DFT results

r²SCAN run on LiEu3O4 (#62) finished: first-neighbor distance r(Li–O) = 1.85 angstrom, first-neighbor distance r(Eu–O) = 2.35 angstrom
r²SCAN run on Ba2ZnIn3 (#8) finished: unscreened intraband plasma energy = 2.93 eV, lowest principal unscreened plasma frequency = 2.69 eV, lowest-energy plasmon = 10.25 eV, absorptance averaged over the solar spectrum in the opaque limit = 45 %, visible transmittance T_vis at a film thickness of 10 nm = 19 %, hyperbolic bandwidth = 0.00 eV
r²SCAN+rVV10 run on KLi2AcSb2 (#164) finished: VB1–VB2 splitting = 0.00 eV
r²SCAN shifted to the HSE06 gap run on PbC4NH5S2 (#2) finished: RI (long-wavelength limit) = 2.17, optical dielectric constant = 4.72, optical constant n at 589 nm = 2.31, birefringence in the long-wavelength limit = 0.306, birefringence at 589 nm = 0.386, Abbe number = 9.7
r²SCAN run on FePd2Pt (#123) finished: elastic modulus c11 = 267 GPa, elastic modulus c12 = 180 GPa, elastic modulus c13 = 172 GPa, elastic modulus c33 = 272 GPa, elastic modulus c44 = 102 GPa, elastic modulus c66 = 102 GPa
r²SCAN+rVV10 run on K2PtRh2Se6 (#12) finished: selenium 4p occupation number per atom = 4.5, selenium 4p band centre (filled states only, valence band top at zero) = -2.90 eV
r²SCAN+U+rVV10 run on K2Mn3Cl8 (C2/m) finished: average electron effective mass = 5.40 mₑ
r²SCAN run on Mg2SnO4 (#55) finished: electric field gradient (EFG) Vzz at magnesium nuclei = 1.31 ×10²¹ V/m², ηQ(Mg) = 0.94, Mg quadrupolar coupling constant CQ (absolute value) = 6.29 MHz, max. NQR freq. (Mg) = 1.68 MHz, electric field gradient (EFG) Vzz at tin nuclei = 5.46 ×10²¹ V/m², ηQ(Sn) = 0.69
r²SCAN run on Li3SmBi2 (#164) finished: atomic volume = 23.2 Å³ per atom [experimental value: volume 22.88 Å³/atom (200 K, diffraction)]
r²SCAN+U+rVV10 run on LiFeBr4 (#82) finished: average electron effective mass = 28.00 mₑ
HSE06 run on CsFe(SO4)2 (P-3m1) finished: calculated smallest direct gap = 3.32 eV
r²SCAN+U run on LiTlNpBr5 (#15) finished: bromine 4p occupation number per atom = 5.4, bromine 4p band centre (filled states only, valence band top at zero) = -2.40 eV
r²SCAN run on Y6Ni2Ge (#71) finished: calculated energy band gap = 0.00 eV
r²SCAN run on Ta6NiAl2 (#189) finished: Ta 5d projected DOS at the Fermi level (states/eV per Ta atom) = 0.64, Ni 3d projected DOS at the Fermi level (states/eV per Ni atom) = 0.48, Al 3p projected DOS at the Fermi level (states/eV per Al atom) = 0.11
r²SCAN+U run on Am2TiO4 (#139) finished: atomic volume = 13.5 Å³ per atom
HSE06 run on Rb3PbSn2Cl9 (#164) finished: calculated smallest direct gap = 1.67 eV, calculated band-gap energy (incl. SOC) = 0.95 eV, calculated minimum direct band gap with spin-orbit coupling = 0.95 eV
r²SCAN+rVV10 run on C6H6N4O4 (#2) finished: m*_DOS (electrons) = 7.4 mₑ, effective DOS Nc (T = 300 K) = 5.1e+20 cm^-3, ΔE to next CB = 0.13 eV, hole eff. mass = 5.3 mₑ, m*_DOS,h = 7.5 mₑ, effective density of states in the valence band at 300 K = 5.2e+20 cm^-3
HSE06 run on Ra4SrH10 (R-3m) finished: calculated energy band gap = 2.05 eV
r²SCAN run on Zr2NbSn (#123) finished: mean atoms-in-molecules (AIM) basin volume for Zr = 17.3 Å^3, mean atoms-in-molecules (AIM) basin volume for Nb = 23.0 Å^3, mean atoms-in-molecules (AIM) basin volume for Sn = 27.3 Å^3
r²SCAN run on ZnP4 (#92) finished: average electron effective mass = 1.50 mₑ
r²SCAN run on Ni6Cu5Si (#65) finished: atomic volume = 10.8 Å³ per atom
r²SCAN+rVV10 run on CeCl6F2 (#2) finished: first-neighbor distance r(Cl–Cl) = 2.02 angstrom, first-neighbor distance r(Ce–F) = 2.24 angstrom, first-neighbor distance r(Ce–Cl) = 2.58 angstrom
r²SCAN+rVV10 run on C4H8ClF2NO2 (P21/c) finished: mean atoms-in-molecules (AIM) basin volume for C = 6.4 Å^3, mean atoms-in-molecules (AIM) basin volume for H = 3.8 Å^3, mean atoms-in-molecules (AIM) basin volume for O = 16.0 Å^3, mean atoms-in-molecules (AIM) basin volume for N = 12.3 Å^3, mean atoms-in-molecules (AIM) basin volume for Cl = 34.6 Å^3, mean atoms-in-molecules (AIM) basin volume for F = 13.4 Å^3
r²SCAN run on Ca2ZnRuO6 (#12) finished: atomic volume = 11.5 Å³ per atom